Calculated properties

At the BLYP level, alpha-Ga$_{4}$GeO$_{8}$ shows a volume of 11.9 Å3/atom. Experiment gives it a volume of 10.84 Å³/atom (diffraction). At the PET-OMat-S (machine-learned potential) level, trigonal Cd$_{5}$HgSe$_{5}$Te (P3m1) shows a volume of 31.1 Å3/atom. According to DFT-PBE, Ti2NbMoC4 (R3m) has a volume of 10.5 Å3/atom. At the PBE+D3(BJ) level, monoclinic NbMoO$_{4}$ (Cm) shows a volume of 11.8 Å3/atom.